Formation energy: theory against experiment

α-As2Te3 (C2/m)
- calculated, r2SCAN0: 0.031 eV/atom
- calculated, PBEsol: -0.014 eV/atom
- calculated, r2SCAN: 0.001 eV/atom
- calculated, AM05: -0.018 eV/atom
- calculated, LDA: -0.011 eV/atom
- calculated, PBE: -0.015 eV/atom
- calculated, HSE06: 0.006 eV/atom
- calculated, SevenNet-0+D3(BJ) (machine-learned potential): -0.031 eV/atom
- experiment: -9 kcal/mol, or -0.0781 eV/atom (formation enthalpy, 298 K)

CaFe2O4 (Pnma)
- calculated, PBE+U: -2.212 eV/atom
- calculated, r2SCAN+U+rVV10: -2.21 eV/atom
- calculated, r2SCAN+U: -2.192 eV/atom
- calculated, r2SCAN: -2.141 eV/atom
- experiment: -363.37 kcal/mol, or -2.251 eV/atom (formation enthalpy, 298 K)
- experiment: -363.47 kcal/mol, or -2.2517 eV/atom (formation enthalpy, single crystal, 298 K)

USi (Pnma)
- calculated, PBE: -0.218 eV/atom
- calculated, r2SCAN: -0.368 eV/atom
- experiment: -80.3 kJ/mol, or -0.416 eV/atom (formation enthalpy, orthorhombic)
- experiment: -83.65 kJ/mol, or -0.4335 eV/atom (formation enthalpy, orthorhombic FeB-type, tabulated experimental value)

NaHF2 (R-3m)
- calculated, HSE06: -2.342 eV/atom
- calculated, PBEsol: -2.294 eV/atom
- calculated, PBE: -2.254 eV/atom
- calculated, LDA: -2.442 eV/atom
- calculated, r2SCAN+rVV10: -2.411 eV/atom
- calculated, PBEsol+D3(BJ): -2.305 eV/atom
- calculated, r2SCAN: -2.387 eV/atom
- calculated, PET-MAD-S 1.6 (machine-learned potential): -2.396 eV/atom
- experiment: -216.6 kcal/mol, or -2.348 eV/atom (formation enthalpy, 298 K)
- experiment: -920.5 kJ/mol, or -2.385 eV/atom (formation enthalpy, 298.15 K, evaluated thermochemical table)

hedenbergite (CaFeSi2O6)
- calculated, r2SCAN+U: -2.93 eV/atom
- calculated, LDA: -2.803 eV/atom
- calculated, revTPSS: -2.55 eV/atom
- calculated, r2SCAN: -2.802 eV/atom
- calculated, PBE+U: -3.018 eV/atom
- calculated, HSE06: -2.762 eV/atom
- calculated, optB88-vdW: -2.731 eV/atom
- calculated, PBEsol: -2.561 eV/atom
- experiment: -2843.4 kJ/mol, or -2.947 eV/atom (formation enthalpy, hedenbergite, 298 K)
- experiment: -2839.9 kJ/mol, or -2.9434 eV/atom (formation enthalpy, hedenbergite, 298 K)
- experiment: -2843.4 kJ/mol, or -2.947 eV/atom (formation enthalpy, hedenbergite, 298.15 K)
- experiment: -2845.4 kJ/mol, or -2.949 eV/atom (formation enthalpy, hedenbergite, 298 K)

InBr (Cmcm)
- calculated, LDA: -0.612 eV/atom
- calculated, PBE0: -0.744 eV/atom
- calculated, vdW-DF-cx: -0.657 eV/atom
- calculated, SCAN: -0.751 eV/atom
- calculated, PBE: -0.687 eV/atom
- calculated, PET-MAD (a learned potential that was trained on r2SCAN), at its own relaxed structure and not DFT's: -0.765 eV/atom
- calculated, PBEsol: -0.733 eV/atom
- calculated, r2SCAN: -0.768 eV/atom
- experiment: -175.3 kJ/mol, or -0.9084 eV/atom (formation enthalpy, 298 K)
- experiment: -41.9 kcal/mol, or -0.908 eV/atom (formation enthalpy, 298 K)
- experiment: -176 kJ/mol, or -0.912 eV/atom (formation enthalpy, orthorhombic)

calcite-type NaNO3
- calculated, PBEsol+D3(BJ): -1.169 eV/atom
- calculated, the RPA on formation and cohesion (on r2SCAN's orbitals): -0.93 eV/atom
- calculated, PBEsol: -1.062 eV/atom
- calculated, HSE06: -0.928 eV/atom
- calculated, MACE-MPA-0+D3(BJ) (machine-learned potential): -1.184 eV/atom
- calculated, r2SCAN0: -0.961 eV/atom
- calculated, PBE: -0.963 eV/atom
- calculated, r2SCAN: -1.001 eV/atom
- experiment: -467.85 kJ/mol, or -0.96979 eV/atom (formation enthalpy, 298 K)
- experiment: -467.9 kJ/mol, or -0.9699 eV/atom (formation enthalpy, 298 K)
- experiment: -466.68 kJ/mol, or -0.96736 eV/atom (formation enthalpy, 298 K)

CsCl-type HfRu
- calculated, PBE0: -1.055 eV/atom
- calculated, PBE: -0.779 eV/atom
- calculated, HSE06: -1.037 eV/atom
- calculated, r2SCAN: -0.864 eV/atom
- calculated, HSE06, corrected for spin-orbit coupling: -1.026 eV/atom
- calculated, OFR2: -0.795 eV/atom
- calculated, PBEsol: -0.772 eV/atom
- calculated, LDA: -0.781 eV/atom
- experiment: -183.6 kJ/mol, or -0.9514 eV/atom (formation enthalpy, calorimetry)
- experiment: -184 kJ/mol, or -0.951 eV per atom (formation enthalpy, by calorimetry)